First-principles data

| Crystal | Space group | Case | measured | Method | Result |
|---|---|---|---|---|---|
| ordered Cd0.4Hg0.4Zn0.2Te | I-4m2, no. 119 | - | - | r²SCAN | lattice constant a 4.570 Å; lattice constant c 32.51 Å |
| L12 Fe3Ga | - | Mg_Fe, site fraction 1/24 | - | PBEsol | lattice constant a 3.614 Å; mean distance from the doped site to its 12 nearest neighbours 2.614 Å; change in volume per atom 1.296 % |
| As5Ga6P | Pmm2, no. 25 | - | - | r²SCAN | lattice constant a 3.981 Å; lattice constant b 11.95 Å; lattice constant c 5.624 Å |
| As6GaIn6P | Imm2, no. 44 | - | - | r²SCAN | lattice constant a 4.250 Å; lattice constant b 4.250 Å; lattice constant c 42.22 Å |
| silver aluminium oxide | P63/mmc, no. 194 | - | a = 2.896, c = 12.219 Å (diffraction) | HSE06 | lattice constant a 2.888 Å; lattice constant c 12.22 Å |
| AlNi4Si3Y2 | C222, no. 21 | Ge_Si (4-fold site), site fraction 1/9 | - | r²SCAN | lattice constant a 5.585 Å; lattice constant b 5.599 Å; lattice constant c 9.636 Å; mean distance from the doped site to its 4 nearest neighbours 2.420 Å; change in volume per atom 0.553 % |
| Mo3B2 | P4/mbm | Y substituting for Mo (12-fold site), 8.33% Y | - | r²SCAN | lattice constant a 6.087 Å; lattice constant c 3.176 Å; mean distance from the doped site to its 12 nearest neighbours 2.712 Å; change in volume per atom 3.552 % |
| dititanium carbide | I41/amd, no. 141 | vanadium substitutional on Ti, site fraction 1/16 | - | r²SCAN | lattice constant a 6.074 Å; lattice constant c 8.593 Å; mean distance from the doped site to its 3 nearest neighbours 2.007 Å; change in volume per atom -1.027 % |